formula & space group & case & theory & remark & result & measured \\
\hline
Y$_3$Sc$_2$GaN$_6$ & P3m1 & +1.6% equibiaxial strain in (11$\bar{2}$0) & DFT-PBEsol & - & volume 12.7 Å³/atom & - \\
FeB-type TiSi & Pnma & [001] axis strained uniaxially by -1% & DFT-PBE & - & density of states within about 0.2 eV of the Fermi level 0.301 states/eV per atom & - \\
KNaInHg & P4/nmm & fixed SrNaInHg cell & DFT-PBE & - & calculated band gap 0.00 eV & - \\
Mo$_2$Se$_3$Te & P3m1 & -3% equibiaxial strain in (0001) & DFT-HSE06 & - & calculated smallest direct gap 1.556 eV & Mo2Se3Te (alloy, P63/mmc): optical gap = 1.42 eV (1 layer, photoluminescence peak) \\
Sr2HfTiO6 & Amm2 & - & DFT-PBEsol & - & elastic Debye temperature 514.6 K & - \\
MnFePtCo$_5$ & Pmmm & [001] axis strained uniaxially by -3.6% & DFT-r2SCAN & - & net magnetic moment 1.91 μB/atom & - \\
Sn$_2$Ge$_3$Si$_3$ & P3m1 & - & MACE-MPA-0 (machine-learned potential) & - & lowest optical phonon at the zone centre (negative if imaginary) 47.05 cm⁻¹ & - \\
orthorhombic CdP$_2$ & - & - & DFT-PBE & - & energy relative to the P43212 structure 0.31 meV/atom & - \\
SrNi2Sb2 & P-4m2 & - & DFT-PBE & doubtful & density of states within about 0.2 eV of the Fermi level 0.513 states/eV per atom & - \\
BaCu$_2$As$_2$ & I4/mmm & - & RPBE & - & density of states within about 0.2 eV of the Fermi level 0.485 states/eV per atom & - \\
CoSb$_2$ & Pa$\bar{3}$ & - & DFT-r2SCAN & doubtful: it includes the strain energy of another functional's geometry & formation energy 0.07 eV/atom & CoSb2 (P21/c): formation enthalpy = -54 kJ/mol (298 K) \\
ZnHf$_2$O$_5$ & Cmcm & - & LAK & doubtful: it includes the strain energy of another functional's geometry & formation energy -3.35 eV/atom & - \\
In2BP3 & P3m1 & - & SCAN & - & volume 20.8 Å³/atom & - \\
HfCo$_5$NiGe$_6$ & Cmm2 & 10 GPa & MACE-MPA-0 (machine-learned potential) & - & volume 12.7 Å³/atom & - \\
cinnabar-type CdTe & P3$_2$21 & - & DFT-r2SCAN & - & shear modulus (Hill average) 18.23 GPa; Young's modulus (Hill average) 48.22 GPa; elastic constant C11 65.47 GPa; elastic constant C12 29.29 GPa; elastic constant C13 36.35 GPa; elastic constant C33 74.87 GPa & CdTe (F-43m): shear modulus = 14.2 GPa; CdTe (cubic, F-43m): Young's modulus = 36.52 GPa \\
Na$_2$PF & P$\bar{6}$m2 & 5 GPa & DFT-PBEsol & - & lattice constant a 3.879 Å; lattice constant c 10.34 Å; density 2.364 g/cm³; mean distance to the nearest neighbour 2.396 Å; mean distance from the P site to its first shell of neighbours 2.092 Å & - \\